Computed values

Formula, Space group, System, Theory, Remark, Result, lab value
NbWO4, Cmmm, "N_O (next to 1 Nb and 2 W), 12.5% N-doped", PBEsol, "doubtful: the cells may differ in a second way, such as a distortion that only some of them made, so their differences needn't come from the stated change", lattice parameter a 6.905 Å; cell length b 6.971 Å; lattice constant c 2.855 Å; mean distance between the dopant and its 3 nearest neighbours 1.951 Å; relative variation of the volume per atom 1.055 %, -
ordered Mg0.6Zn0.4O (010) surface, Immm, 8.6 Å thick, PBE, -, electron affinity χ 2.8 eV, -
FeSi-type ruthenium monosilicide (001) surface, -, 21.3 Å thick, PBE0, -, electron work function 4.8 eV, -
NiCoCaAs2 (100) surface, I-4m2, 6.0 Å thick, PBEsol, -, net magnetization 0.0 μ_B/atom, -
Al6Sb5P, Cm, -, PBE, doubtful, "mean high-frequency relative permittivity 11.58; n_avg (long-wavelength limit, mean over directions) 3.403", -
ordered Sb2Se0.5Te2.5, P2/m, -, r²SCAN+D3(BJ), -, theoretical widest DOS gap near the Fermi level EF 0.231 eV; theoretical energy separation between the highest filled and lowest empty states 0.231 eV, -
greenockite (cadmium sulfide), -, "(10-10) surface, 14.3 Å thick", PBE0@PBE, -, valence band maximum below the vacuum level 7.0 eV, CdS (P63mc): ionisation energy = 7.26 eV (photoemission)
CuTi, P-6m2, -, PBE, -, electronic density of states near the Fermi level (within about 0.2 eV) 1.200 states/eV per atom; average electron speed at the Fermi level 2.728 10⁵ m/s, -